DFT results

Formula	Symmetry	System	lab value	Functional	Remark	Result
Cs2Te	Fm-3m	-	-	DFT (LDA)	-	arithmetic mean of the Voigt and Reuss shear moduli 3.99 GPa; Young's modulus E in the Hill approximation 10.88 GPa; second-order elastic constant C11 19.47 GPa; second-order elastic constant C12 10.44 GPa; second-order elastic constant C44 3.67 GPa
rock-salt NaBr	Fm-3m	+1% uniaxial strain along [001]	unstrained NaBr (Fm-3m): volume 26.65 Å³/atom (305 K, diffraction)	DFT-PBE	-	cell volume per atom 27 Å3/atom
F6KNaZn2	Fm-3m	at a pressure of 12 GPa	-	HSE03	-	calculated min. direct gap 5.725 eV
NbSe8Ta3	-	two-dimensional structure	-	DFT (r2SCAN)	-	vacuum work function 5.0 eV
GePt2Si	Pmc21	+0.8% strain applied along the [100] axis	-	WC	-	electronic density of states near the Fermi level (within about 0.2 eV) 0.234 states/eV per atom
PbS4SiZn	R3m	at a pressure of 6 GPa	-	PBE+D3(BJ)	-	a-axis length 3.435 Å; c-axis length 39.93 Å; D_calc 5.237 g/cm³; mean NN distance 2.378 Å; shortest center-to-vertex distance in the Pb coordination polyhedron 2.602 Å; maximum first-shell Pb–neighbour separation r_max 2.602 Å
O6PbSrTi2	P4mm	-	-	revPBE	doubtful: it includes the strain energy of another functional's geometry	formation energy from the elements -2.5 eV/atom
SnGe2S3	Cm	-	-	DFT-PBE	doubtful: it relaxed to a cell whose proportions differ from the given one's by over 8%	orientationally averaged effective hole mass (harmonic average) 0.284 m₀
BrClCs2	P4/mmm	(001) in-plane biaxial strain of +3%, no out-of-plane cell relaxation	-	PBEsol+D3(BJ)	-	orientationally averaged effective hole mass (harmonic average) 0.978 m₀; energy relative to the unstrained structure 8.241 meV atom⁻¹; mean in-plane stress σ∥ (positive = tensile) 1.295 GPa
Pb3STe2	I4/mmm	-2.4% uniaxial strain along [001]	-	DFT-PBEsol	-	energy relative to the unstrained structure 7.976 meV atom⁻¹; σ (uniaxial, tension positive) -3.586 GPa
GeSiSn2	Pmm2	-	-	SevenNet-0 (machine-learned potential)	doubtful: it relaxed to a cell whose proportions differ from the given one's by over 8%	bulk modulus B 48 GPa
PdBrCl	Cc	-	-	rev-vdW-DF2	-	electron effective mass 0.65 m₀
B4CoCrNi2	Pm	biaxially strained by -1.5% in the (001) plane	-	DFT (LDA)	-	electronic density of states near the Fermi level (within about 0.2 eV) 0.555 states/eV per atom
Co3Cu2Pd	P3m1	-	-	DFT-PBEsol	-	D_calc 9.807 g/cm³; mean NN distance 2.476 Å; a-axis length 2.547 Å; c-axis length 12.37 Å; average distance from the Cu site to its 12 nearest neighbors 2.533 Å
Ga3InN4	P3m1	-	-	DFT-PBE	-	D_calc 6.165 g/cm³; mean NN distance 1.985 Å; a-axis length 3.303 Å; c-axis length 10.83 Å; average distance from the Ga site to its 4 nearest neighbors 1.995 Å
AlAs2Ga3N2	Cm	-	-	DFT-PBEsol	-	formation energy from the elements -0.2 eV/atom